(100)-oriented GaIn₄P₄As surface (No. 44), t_film = 4.1 Å by r²SCAN+D3(BJ) → surface energy 0.69 J/m2
NbTa₄Hf₃C₈ (No. 8), nitrogen incorporated on the carbon sublattice (N(C)) (site 2 of 8), 1/24 substitution by r²SCAN+D3(BJ)-ATM → density of states within about 0.4 eV of the Fermi level 0.268 states/eV per atom
VScO₃ (No. 62), neutral interstitial fluorine atom (Fᵢ), supercell of 40 atoms by GAM → calculated gap between filled and empty levels 0.000 eV
(101̄0)-oriented Al₃FeZr₃Si₂ surface (No. 189), t_film = 5.7 Å by r2SCAN → surface energy 1.65 J/m2
(101̄0)-oriented Rh₃Y₂Si surface (No. 194), t_film = 4.7 Å by r2SCAN → mean distance to the nearest neighbour 2.621 Å, distance between the film's outermost nuclei 3.524 Å, shortest distance between two atoms 2.454 Å
ZrTiSe4 (P2/m) by r²SCAN+D3(BJ) → volume 23.7 Å³/atom; vs observed: volume 23.13 Å³/atom (diffraction)
Mg₈O₂AsS₅ (No. 9), intermediate defect pair by AM05 → net spin moment of the cell 2 μB, largest spin moment on one atom 0.329 μB
Sn₈InCuAu₆ (No. 164), neutral gold interstitial (Auᵢ), pure-element reservoirs, 48-atom supercell by HSE06 (remark: doubtful: it includes the strain energy of another functional's geometry) → defect formation energy -0.56 eV